Simulation summary

We ran r2SCAN on YZn3Al2 (P6/mmm) and found that its computed Eg is 0.0 eV.
When AgAuCdSiS4 (I-4) is calculated with PET-OMat-S (machine-learned potential) (remark: doubtful: the cell and its end members may not have kept one structure), the alloy formation enthalpy from the I-42m parent compounds Ag2CdSiS4 and Au2CdSiS4 is -0.571 meV/atom.
When CuGaZn (P4/nmm) (on the lattice of CuGaAl) is calculated with WC, the computed Eg is 0.0 eV.
We ran HSE06 on HgMg3TeSe3 (R3m) and found that its computed Eg is 2.0 eV.
When h-BN (P63/mmc) (+1.2% uniaxial strain along [1-100]) is calculated with LDA, the atomic volume is 9 Å³/atom. In experiments on unstrained BN (P63/mmc), the volume is 9.04 Å³/atom (diffraction).
When Cu2PdZn4 (I4/mmm) is calculated with PET-OMAD-S (machine-learned potential), the wavenumber of the lowest-lying optical phonon at the Brillouin zone centre (negative if imaginary) is 53.54 cm-1.
We ran r2SCAN on ZrCu2Sn2 (I4/mmm) (remark: without LO-TO splitting) and found that its top zone-centre optical mode is 219 cm-1.
We ran PBEsol on MgFe2O3 (Immm) and found that its atomic volume is 9 Å³/atom.